DFT results

Ti$_{3}$Nb$_{2}$N$_{5}$ (R$\bar{3}$m), at 6 GPa by LDA -> atomic volume 9.4 Å³/atom
EuAu$_{5}$Si$_{3}$ (Cmcm) by PBE+U -> atomic volume 20.2 Å³/atom
HfTiVN3 (P3m1) by PET-MAD-S 1.6 (machine-learned potential) -> atomic volume 10.0 Å³/atom
CdZn3S2Te2 (P-4m2) by PBE -> atomic volume 25.9 Å³/atom
PbBi (C2/m), +0.5% uniaxial strain along [100] by PBE -> atomic volume 35.0 Å³/atom
hexagonal diamond Si, +2.4% uniaxial strain along [1-100] by modified Tersoff (force field) -> atomic volume 20.3 Å³/atom; vs experiment: unstrained Si (Fd-3m): volume 20.02 Å³/atom (298 K, diffraction)
GaAlN$_{2}$ (P3m1), -1% biaxial strain in the (0001) plane by PET-MAD-S 1.6 (machine-learned potential) -> atomic volume 10.7 Å³/atom
HgSb (Pbca) by PET-OMat-S (machine-learned potential) -> atomic volume 31.9 Å³/atom
InAuNiSn (P3m1) by PBE -> atomic volume 20.3 Å³/atom
Cu$_{4}$In$_{7}$Sb (R3m) by SevenNet-0 (machine-learned potential) -> atomic volume 22.2 Å³/atom
Ta$_{3}$WSi$_{2}$ (C2) by PET-MAD-S 1.6 (machine-learned potential) -> atomic volume 15.5 Å³/atom
InAl$_{2}$F$_{9}$ (P4/mmm), at 3 GPa by PBEsol -> atomic volume 13.6 Å³/atom
Si$_{2}$GeO$_{6}$ (C222), -2% biaxial strain in the (010) plane by LDA -> atomic volume 14.3 Å³/atom
Ge3HfO8 (C2/m) by PBEsol -> atomic volume 10.1 Å³/atom
HfBr$_{4}$ (P$\bar{4}$3m) by r²SCAN+rVV10 -> atomic volume 36.2 Å³/atom
SnGe3Si2N8 (Pm), -1.5% uniaxial strain along [100] by MACE-MPA-0 (machine-learned potential) -> atomic volume 12.4 Å³/atom
ScGaO3 (C2/m), -1% uniaxial strain along [100] by PBEsol -> atomic volume 11.7 Å³/atom
Ni2CuSn (F-43m), at 3 GPa by LDA -> atomic volume 12.3 Å³/atom; vs experiment: Ni2CuSn (Fm-3m) at ambient pressure: volume 13.05 Å³/atom (diffraction)
In$_{4}$Al$_{2}$N$_{3}$As$_{3}$ (Pmm2), -3% biaxial strain in the (001) plane by PBEsol -> atomic volume 18.8 Å³/atom
T′-La$_{2}$PdO$_{4}$ (I4/mmm), at 6 GPa by PET-OMat-S (machine-learned potential) -> atomic volume 14.4 Å³/atom; vs experiment: La2PdO4 (I4/mmm) at ambient pressure: volume 14.82 Å³/atom (diffraction)
AuAlMo2O8 (P2) by PBE -> atomic volume 11.5 Å³/atom
Sn$_{4}$C$_{3}$Ge (P3m1) by rVV10 -> atomic volume 19.7 Å³/atom
ZrHfSiO$_{6}$ (P2), +1.5% uniaxial strain along [010] by PBEsol -> atomic volume 20.7 Å³/atom
AlGa7PAs7 (Cm) by PBE -> atomic volume 23.3 Å³/atom